Simulation summary

| Compound | Symmetry | System | Method | Result | lab value |
|---|---|---|---|---|---|
| Si2C3 | I-4m2, tetragonal | - | LAK | calculated E_gap 2.0 eV | - |
| GaInO3 | R-3, rhombohedral | - | PBE | calculated E_gap 1.8 eV | GaInO3 (β-Ga2O3 type, C2/m): band gap = 3.3 eV (approximate) |
| diamond-cubic Ge | Fd-3m | - | LDA | V/N 23 Å^3/atom | volume = 22.63 Å³/atom (298 K, diffraction) |
| tetragonal TiPbO3 | - | - | PBEsol | lattice parameter along the a axis 3.875 angstrom; mass per unit volume 7.997 g/cm3; average nearest-neighbour interatomic distance 1.999 angstrom; shortest Pb nearest-neighbour distance 2.509 angstrom; longest Pb–neighbour distance in the first coordination sphere 2.782 angstrom | a = 3.896 Å (perovskite cell, c/a 1.063), density = 7.9 g/cm³ (single crystal) |
| GaY2BBi4 | P3m1 | - | PBE | formation energy from the elements 0.2 eV per atom | - |
| SnGe4SiN8 | Pm, monoclinic | -2.4% uniaxial strain along [100] | MACE-MPA-0+D3(BJ) (machine-learned potential) | strain energy per atom 2.927 meV atom⁻¹; σ_uniaxial (tensile > 0) -3.096 GPa | - |
| AlInSb2 | P-4m2, tetragonal | +0.8% uniaxial strain along [001] | PBEsol | directionally averaged hole effective mass (harmonic mean) 0.084 m0; strain energy per atom 0.209 meV atom⁻¹; σ_uniaxial (tensile > 0) 0.360 GPa | - |
| Ge2BiSb3Te8 | Cm, monoclinic | at 3 GPa | r2SCAN | lattice parameter along the a axis 26.29 angstrom; unit-cell parameter b 4.204 angstrom; lattice parameter c 7.349 angstrom; mass per unit volume 7.150 g/cm3; average nearest-neighbour interatomic distance 2.950 angstrom; shortest Sb nearest-neighbour distance 2.967 angstrom | - |
| CoLi3As2O8 | P21/c, monoclinic | - | PBE+U | net spin moment 0.1 Bohr magnetons per atom | - |
| Ru9Mo | P-6m2, hexagonal | -1% biaxial strain in the (0001) plane | PET-OMat-S (machine-learned potential) | V/N 14 Å^3/atom | - |
| LiF | - | - | PBE+D3 | V/N 8 Å^3/atom | volume = 8.17 Å³/atom (diffraction) |
| SnPbSTe | R3m, rhombohedral | at 1 GPa | PBE | lowest q = 0 optical phonon frequency ν_opt (minus sign if imaginary) 19.02 1/cm | - |